Task: estimate the GLLB-SC result for MgCN2 (No. 166).
Answer: calculated band gap 6.2 eV

Q: What does DFT (PBEsol) give for AgNaAsCl6 (No. 5) (remark: without LO-TO splitting)?
A: The highest Γ-point phonon frequency is 286 1/cm.

Q: What does MS0 give for ordered NbAs0.125P0.875 (No. 35)?
A: The formation enthalpy is -0.9 eV per atom.

Task: estimate the r2SCAN meta-GGA result for AlMoW4 (No. 123).
Answer: DOS within ~0.2 eV of EF 0.947 states/eV per atom, intraband plasma frequency ωp (isotropic average) 4.325 eV, bare in-plane plasma frequency ωp,ab 4.056 eV, free-carrier plasma energy in the c direction 4.818 eV, product of resistivity and electron mean free path, averaged over directions 9.741 10⁻¹⁶ Ω m² and (ρλ)_ab 11.81 10⁻¹⁶ Ω m²

Q: What does HSE06 hybrid DFT give for SnAlBaH (No. 156)?
A: The lowest zone-center optical phonon frequency (negative if imaginary) is 96.33 1/cm.

Q: What does RS-DDH give for TlMgAsCl6 (No. 149)?
A: The calculated lowest direct bandgap is 5.133 eV.

Task: estimate the PET-OMat-S (machine-learned potential) result for Al2BaO4 (No. 5) (-2.4% strain applied along the [001] axis).
Answer: volume 15 Å3/atom
Experiment gives unstrained Al2BaO4 (P6322) a volume of 14.82 Å³/atom (diffraction).

Q: What does TASK give for ScSeF (No. 194)?
A: The calculated band gap is 1.8 eV.

Q: What does r2SCAN meta-GGA give for GeSi2 (No. 74) (external pressure of 6 GPa)?
A: The calculated lowest direct bandgap is 1.089 eV.

Q: What does DFT (PBEsol) give for MnFeB2 (Amm2)?
A: The formation enthalpy is -0.5 eV per atom.

Task: estimate the PET-OMAD-S (machine-learned potential) result for Al2CuAgS4 (No. 121).
Answer: formation enthalpy -0.8 eV per atom

Task: estimate the PET-OMAD-S (machine-learned potential) result for NiNbAl2 (P4/mmm).
Answer: bulk modulus B0 154 GPa

Task: estimate the DFT (PBEsol) result for Zr3GeO8 (No. 121) (+2% biaxial strain parallel to (110), zero out-of-plane strain).
Answer: total (electronic + ionic) dielectric constant 26

Q: What does r2SCAN meta-GGA give for ordered AlAs0.5Sb0.5 (No. 122) (under biaxial strain of +2.4% in the (001) plane)?
A: The out-of-plane strain normal to (001) is -2.353 %.

Q: What does TASK give for MgHgZn2S4 (P-4m2)?
A: The directional harmonic mean hole mass ⟨1/mh*⟩⁻¹ is 0.602 m₀.

Task: estimate the HSE03 result for NbSiAs (No. 129) (under biaxial strain of -1% in the (110) plane).
Answer: volume 16 Å3/atom
When unstrained NbSiAs (P4/nmm) is measured, the volume is 16.04 Å³/atom (diffraction).